According to r²SCAN, H-phase AlTi2N has a volume of 13.1 Å3/atom.
According to r²SCAN, Ni2Y3Si2 (Immm) has a volume of 20.1 Å3/atom.
At the r²SCAN level, Hg3Cs2I8 (Cm) shows a volume of 48.2 Å3/atom. In experiments on it, the volume is 45.23 Å³/atom (294 K, diffraction).
According to r²SCAN, MnZnS2 (P3m1) has a volume of 20.5 Å3/atom.
At the r²SCAN level, HfMn4Ni15 (P4/mmm) shows a volume of 11.5 Å3/atom.
At the r2SCAN+rVV10 level, ZnCdTeSe (R3m) shows a volume of 28.2 Å3/atom.
According to r²SCAN, MgCu2SiSeS3 (Pmn21) has a volume of 19.4 Å3/atom.
According to r²SCAN, hexagonal Mg2Ni (P6222) has a volume of 16.7 Å3/atom. When Mg2Ni (P6222) is measured, the volume is 17.17 Å³/atom (diffraction).